First-principles data

Within rev-vdW-DF2, Ge5Te6 in R-3m (+1% biaxial strain in the (0001) plane) is found to have a cell volume per atom of 27 Å³ per atom.
Within r2SCAN meta-GGA, LiLa2NbO6 in R3 (remark: doubtful) is found to have a directionally averaged hole effective mass (harmonic mean) of 1.527 mₑ.
Within r2SCAN meta-GGA, La2Zr2O7 in C2/m is found to have a ρ of 4.745 g/cm3, a mean nearest-neighbour distance of 2.059 Å, an a-axis length of 7.187 Å, a lattice constant b of 10.03 Å, a lattice parameter c of 5.651 Å and a ∠(a, c) of the conventional cell of 100.5 °. Experiment gives La2Zr2O7 (pyrochlore, Fd-3m) a density of 6.05 g/cm³ (ceramic, theoretical X-ray density, XRD lattice constant).
Within GGA-PBEsol, Sc$_{8}$AsP$_{3}$S$_{4}$ in R$\bar{3}$m is found to have an elastic stiffness constant C$_{33}$ of 167.3 GPa, an elastic stiffness constant C$_{44}$ of 87.84 GPa, a Poisson's ratio (Voigt–Reuss–Hill average) of 0.227, a longitudinal sound speed in the polycrystalline material of 7.138 km s⁻¹, a speed of sound (shear waves, polycrystal) of 4.240 km s⁻¹ and a Debye characteristic temperature from elastic data of 535.0 K.
Within GGA-PBEsol, Fe$_{3}$GeO$_{4}$ in I$\bar{4}$2m (remark: not the ground state) is found to have a D(E) averaged from about 0.2 eV below to about 0.2 eV above E$_{F}$ of 0.703 states/eV per atom, a spin polarisation near the Fermi level of -99.54 % and a maximum spin magnetic moment on a single atom of 3.389 Bohr magnetons.
alpha-cristobalite GeO$_{2}$ (-1.6% uniaxial strain along [110]) was studied in GW (G0W0@PBEsol), where its calculated VBM–CBM gap equals 6.0 eV. When unstrained GeO2 (rutile, P42/mnm) is measured, the band gap is 4.68 eV (10 K, optical absorption).
KP$_{3}$O$_{8}$ in C2/m was studied in GGA-PBEsol, where its static relative permittivity equals 7.
Ti$_{3}$MnPt$_{12}$ in Im$\bar{3}$m was studied in r2SCAN meta-GGA, where its bulk modulus B equals 250 GPa.
Ta$_{5}$Nb$_{3}$Mn$_{4}$In$_{4}$ in I4mm was studied in r2SCAN meta-GGA, where its cell volume per atom equals 17 Å³ per atom.
CdSc2Zr in P4/mmm (+2.25% biaxial strain in the (001) plane, other dimensions held) was studied in GGA-PBEsol, where its D(E) averaged from about 0.2 eV below to about 0.2 eV above E$_{F}$ equals 1.055 states/eV per atom, its avg. Fermi velocity v$_{F}$ equals 2.308 10⁵ m/s, its total energy per atom referenced to zero strain equals 9.803 meV/atom and its average of the two in-plane principal stresses (tension taken as positive) equals 3.298 GPa.
HgI in I4/mmm (-3% biaxial strain in the (001) plane) was studied in r²SCAN+D3(BJ), where its cell volume per atom equals 34 Å³ per atom. In the lab, unstrained HgI (I4/mmm) shows a volume of 34.92 Å³/atom (150 K, diffraction).
Within DFT-LDA, MnFe3B4 in Pmm2 is found to have a cell volume per atom of 8 Å³ per atom.
YAl$_{2}$BP$_{4}$ in Imm2 was studied in r2SCAN meta-GGA, where its ΔH$_{f}$ equals -0.3 eV/atom.
Within WC, Ru$_{4}$CoPtAl$_{6}$ in P4/mmm (+1% biaxial strain in the (001) plane) is found to have a D(E) averaged from about 0.4 eV below to about 0.4 eV above E$_{F}$ of 0.629 states/eV per atom.
Within DFT-LDA, Sr$_{2}$MgBi$_{2}$ in Cmc2$_{1}$ is found to have a calculated VBM–CBM gap of 0.4 eV.
Within WC, L21 MnCu$_{2}$Sb (remark: doubtful: it includes the strain energy of another functional's geometry) is found to have a ΔH$_{f}$ of 0.3 eV/atom.
BaBiS3 in P-1 was studied in GGA-PBEsol, where its cell volume per atom equals 27 Å³ per atom.
Mo$_{2}$Rh$_{3}$Co$_{3}$ in Amm2 was studied in GGA-PBEsol, where its ΔH$_{f}$ equals -0.1 eV/atom.
Rb$_{2}$FeSe$_{2}$O$_{6}$ in R$\bar{3}$m was studied in GGA-PBEsol, where its elastic stiffness constant C$_{44}$ equals 13.68 GPa, its maximum spin magnetic moment on a single atom equals 3.493 Bohr magnetons, its Poisson's ratio (Voigt–Reuss–Hill average) equals 0.313, its longitudinal sound speed in the polycrystalline material equals 4.353 km s⁻¹, its speed of sound (shear waves, polycrystal) equals 2.272 km s⁻¹ and its Debye characteristic temperature from elastic data equals 301.9 K.
Within HSE06 hybrid DFT, MgCdZn$_{2}$Te$_{4}$ in P3m1 is found to have a ρ of 5.094 g/cm3, a mean nearest-neighbour distance of 2.717 Å, an a-axis length of 4.457 Å, a lattice parameter c of 14.74 Å and an average distance from the Zn site to its 4 nearest neighbors of 2.698 Å.
SiC$_{2}$N$_{4}$ in Pn$\bar{3}$m was studied in HSE06 hybrid DFT, where its onset energy of strong light absorption (abs. coeff. 10/μm) equals 5.767 eV, its reflectance R at λ = 589 nm equals 5.372 %, its n(589 nm) equals 1.603, its extinction coefficient κ (λ = 589 nm) equals 0.000, its n(193 nm) equals 2.398 and its extinction coefficient κ (λ = 193 nm) equals 1.323.
LaIrCu in Imma was studied in r2SCAN meta-GGA, where its D(E) averaged from about 0.2 eV below to about 0.2 eV above E$_{F}$ equals 0.461 states/eV per atom.
Within HSE06 hybrid DFT, AlSiO$_{3}$ in P$\bar{3}$1m is found to have an a-axis length of 4.708 Å, a lattice parameter c of 5.590 Å, a ρ of 3.190 g/cm3, a mean nearest-neighbour distance of 1.706 Å, a smallest first-neighbour distance of silicon of 1.659 Å and a d$_{max}$ from Si to its first coordination shell of 1.659 Å.
Within DFT-LDA, Sn$_{3}$P$_{4}$ in P$\bar{4}$3m is found to have a directionally averaged hole effective mass (harmonic mean) of 0.361 mₑ and an optical transition energy (median) of 2.955 eV.
CaAg$_{2}$GeS$_{3}$Se in P2$_{1}$ was studied in r2SCAN meta-GGA, where its directionally averaged hole effective mass (harmonic mean) equals 0.732 mₑ.
Within HSEsol+SOC, Sc$_{4}$Ag$_{2}$NiAl in R$\bar{3}$m is found to have a calculated VBM–CBM gap of 0.0 eV.
TaNbCr4Mo2 in P-4m2 was studied in PET-OMat-S (machine-learned potential) (remark: without LO-TO splitting), where its highest optical phonon frequency at Γ equals 275 1/cm.
Within r2SCAN meta-GGA, LiCuIn$_{2}$Se$_{4}$ in I$\bar{4}$2m is found to have a CBM effective mass of 0.12 mₑ.
Within PET-OMat-S (machine-learned potential), AgScTe2 in I-42d is found to have an elastic stiffness constant C$_{44}$ of 3.62 GPa, a Poisson's ratio (Voigt–Reuss–Hill average) of 0.458, a longitudinal sound speed in the polycrystalline material of 2.818 km s⁻¹, a speed of sound (shear waves, polycrystal) of 0.786 km s⁻¹ and a Debye characteristic temperature from elastic data of 81.92 K.
cubic perovskite SrNbO$_{3}$ was studied in HSE06 hybrid DFT, where its calculated VBM–CBM gap equals 0.0 eV.
Al$_{2}$NbB$_{4}$ in Immm was studied in GGA-PBEsol, where its cell volume per atom equals 10 Å³ per atom.
Cu$_{2}$ZnGeSTe$_{3}$ in Cm (-1.2% biaxial strain in the (001) plane) was studied in HSE06 hybrid DFT (remark: doubtful), where its calculated VBM–CBM gap equals 0.5 eV.